Computed values

crystal	space group	case	method	remark	result	measured
Fe₃Co₂Ni₅	#10	-	PBEsol	-	magnetization M 1.4 μB per atom	-
HgGeS	P3m1	(11-20) surface, 5.3 Å film	PBEsol	-	surface energy 0.4 J/m2	-
HfTiTaPd	P4mm	(110) surface, 11.4 Å film	WC	doubtful: it includes the strain energy of another functional's geometry	surface energy 2.2 J/m2	-
Ti₆CN₂	#136	-	r²SCAN+D3(BJ)-ATM	-	average DOS within approximately ±0.4 eV of the Fermi level 0.499 states/eV per atom	-
CsBH4	F-43m	(001) surface, 3.6 Å film	r2SCAN	-	surface energy 0.1 J/m2	-
SrPtAl2Si	I4mm	(100) surface, 6.3 Å film	HSE06	doubtful	average DOS within approximately ±0.2 eV of the Fermi level 0.412 states/eV per atom	-
YRe₄Si₂	#136	(001) surface, t_film = 4.1 Å	r2SCAN	-	surface energy 2.9 J/m2	-
Nb₂CSSe	#156	-	optB88-vdW	-	average DOS within approximately ±0.4 eV of the Fermi level 0.275 states/eV per atom	-
Ga2Al3N5	R3m	Ge substituting for Al (site 1 of 3), 1 in 21	vdW-DF-C09	-	calculated max. energy gap near EF 2.874 eV; calculated HOMO-LUMO gap 0.000 eV	Al0.6Ga0.4N (alloy, wurtzite, P63mc): band gap 4.72 eV (film, 295 K, optical transmission)
Cu4MnTe4	I-42m	(001) surface, 17.7 Å film	PBEsol+DMFT	-	largest long-lived d-shell local moment in the paramagnetic state 3.768 Bohr magnetons; largest instantaneous d-shell magnetic moment 3.890 Bohr magnetons	-
La₆GaSb₂	#189	(10-10) surface, t_film = 7.4 Å	r2SCAN	-	calculated bandgap 0.0 eV	-
BaCaSbBr	#166	neutral Br vacancy (VBr), 32 atoms per supercell, pure elements as reference	PBEsol	-	E_f 3.9 eV	-
ordered Zr₀.₅Ti₀.₅B₂	#191	-	r2SCAN	-	lattice parameter a 3.095 Å; c-axis lattice parameter 6.791 Å; crystal density 5.373 g/cc; mean NN distance 2.014 Å; shortest interatomic distance d_min 1.787 Å	-
Ti₃Ir₄In	#123	neutral In vacancy (VIn), 32 atoms per supercell, pure elements as reference	MS-PBEl	doubtful: it includes the strain energy of another functional's geometry	E_f 2.0 eV	-
Ag₂SnTiS₄	#31	(110) surface, t_film = 10.5 Å	HSE06	-	electron affinity 3.8 eV	-
Sr₂GeO₄	#139	neutral Sr vacancy (VSr), 35 atoms per supercell, pure elements as reference	PBEsol	-	E_f 8.6 eV	-
Zr4NbC4	I4/m	Hf substituting for Zr, 1 in 16	PBEsol	-	average DOS within approximately ±0.4 eV of the Fermi level 0.410 states/eV per atom	-
Sr4Se3Te	Pmmm	-	r2SCAN	-	ΔHf -2.3 eV/atom	-
La3Rh4Ga2	C2/m	(010) surface, 8.4 Å film	HSEsol	-	work function Φ 3.2 eV	-
ordered WSe₁.₅Te₀.₅	#10	-	r2SCAN	-	calculated max. energy gap near EF 0.954 eV; calculated HOMO-LUMO gap 0.954 eV	-
YCoSn	#62	(100) surface, t_film = 10.8 Å	r²SCAN+rVV10	-	surface energy 1.7 J/m2	-
MnIrCoAl	F-43m	neutral Al vacancy, 32-atom cell	r2SCAN	-	average DOS within approximately ±0.4 eV of the Fermi level 0.737 states/eV per atom; spin polarisation near the Fermi level -0.77 %; M_tot per cell 39.47 Bohr magnetons; largest single-site spin moment (m_max) 3.569 Bohr magnetons	-
Sc6C2PSe3	P-1	neutral Sc vacancy (next to 2 C, 1 P and 3 Se), 36-atom cell, from the pure elements	r2SCAN	-	E_f 4.6 eV	-
Ge₂Si₇C	#160	(11-20) surface, t_film = 7.5 Å	SCAN+rVV10	-	average DOS within approximately ±0.2 eV of the Fermi level 0.286 states/eV per atom	-